First-principles data

ScInTeO<sub>6</sub> (P312, #149) was studied in r2SCAN meta-GGA, where its n(Te 5s) per atom summed over filled states equals 0.7, its centre of gravity of the occupied Te 5s states with respect to the top of the valence band equals -9.10 eV, its n(Te 5p) per atom summed over filled states equals 1.2, its centre of gravity of the occupied Te 5p states with respect to the top of the valence band equals -5.10 eV, its n(O 2p) per atom summed over filled states equals 5.0 and its centre of gravity of the occupied O 2p states with respect to the top of the valence band equals -2.19 eV.
Within r2SCAN meta-GGA, GaAl<sub>3</sub> (I4/mmm, #139) is found to have an Im ε<sub>inter</sub> at ħω = 0.5 eV of 179, an Im ε<sub>inter</sub> at ħω = 0.75 eV of 77, an Im ε<sub>inter</sub> at ħω = 1 eV of 36, an Im ε<sub>inter</sub> at ħω = 1.25 eV of 20, an Im ε<sub>inter</sub> at ħω = 1.5 eV of 30 and an Im ε<sub>inter</sub> at ħω = 2 eV of 28.
KFeUSe3 (Cmcm) was studied in r²SCAN+rVV10, where its distance between the nearest iron and selenium atoms equals 2.45 Å, its distance between the nearest uranium and selenium atoms equals 2.85 Å and its distance between the nearest potassium and selenium atoms equals 3.25 Å.
Within r²SCAN+rVV10, MgInBi<sub>2</sub> (P4/mmm, #123) is found to have an ε<sub>1</sub> at 633 nm of -16 and an optical dielectric constant (imaginary part, 633 nm) of 26.
Within r²SCAN+U, MgMnP4O12 (C2/c) is found to have an average atomic basin volume of magnesium from Bader analysis of 4.8 Å^3, an average atomic basin volume of manganese from Bader analysis of 9.7 Å^3, an average atomic basin volume of phosphorus from Bader analysis of 2.8 Å^3 and an average atomic basin volume of oxygen from Bader analysis of 16.1 Å^3.
Ni<sub>4</sub>Ta<sub>2</sub>O<sub>9</sub> (P-3c1, #165) was studied in r²SCAN+U, where its abs(m<sub>spin</sub>) on Ni (SOC) equals 1.69 μ_B.
SrAu<sub>8</sub>Al<sub>4</sub> (I4/mmm, #139) was studied in r2SCAN meta-GGA, where its bare Drude plasma energy equals 5.37 eV, its minimum unscreened ħω_p over polarizations equals 5.23 eV, its plasmonic figure of merit −ε′/ε″ at 633 nm equals 0.94, its solar absorptance α<sub>s</sub> (opaque) equals 26 %, its visible transmittance T<sub>vis</sub> at a film thickness of 10 nm equals 28 % and its hyperbolic bandwidth equals 0.00 eV.
YAg4Zn (C2/m) was studied in r2SCAN meta-GGA, where its average atomic basin volume of yttrium from Bader analysis equals 16.1 Å^3, its average atomic basin volume of silver from Bader analysis equals 21.1 Å^3 and its average atomic basin volume of zinc from Bader analysis equals 13.8 Å^3.
arsenic(II) sulfide (Pbcn, #60) was studied in HSE06 hybrid DFT, where its computed VBM–CBM gap equals 1.21 eV. Experimentally, AsS (P21/c) has a band gap of 2.4 eV (single crystal, photoconductivity threshold).
Within r2SCAN meta-GGA, ScMnPd<sub>2</sub> (P4/mmm, #123) is found to have a ratio of absorption cross-section to particle volume for a small sphere suspended in water at wavelengths of 400 to 700 nm of 17 μm²/μm³ and a ratio of absorption cross-section to particle volume for a small sphere suspended in water at wavelengths of 700 to 1350 nm of 7.2 μm²/μm³.
Within r²SCAN+rVV10, Tl<sub>2</sub>BiInCl<sub>6</sub> (R3, #146) is found to have a modulus of the indium nuclear quadrupole coupling e²Qq/h of 20.7 MHz and a highest pure quadrupole resonance frequency of indium of 3.45 MHz.
vanadium oxyphosphate (P4<sub>2</sub>/mbc, #135) was studied in r2SCAN meta-GGA, where its m<sub>e</sub>* in the ab plane equals 4.0 m0 and its effective electron mass in the c direction equals 3.7 m0.
Within r2SCAN meta-GGA, Cs<sub>2</sub>CdGe (Cmcm, #63) is found to have a distance between the nearest cadmium and germanium atoms of 2.60 Å and a NN Cs–Cs separation of 3.93 Å.
Ba<sub>3</sub>MnHf<sub>2</sub>O<sub>9</sub> (P-3m1, #164) was studied in r²SCAN+U, where its abs(m<sub>spin</sub>) on Mn (SOC) equals 2.67 μ_B.
Within r2SCAN meta-GGA, Y<sub>3</sub>Co<sub>2</sub>In<sub>3</sub> (C2/m, #12) is found to have a NN Co–Co separation of 2.38 Å, a distance between the nearest cobalt and indium atoms of 2.60 Å, a distance between the nearest yttrium and cobalt atoms of 2.67 Å and a distance between the nearest yttrium and indium atoms of 3.12 Å.
NaSnBrCl2 (P21/m) was studied in r²SCAN+rVV10, where its atomic volume equals 27.8 Å³/atom.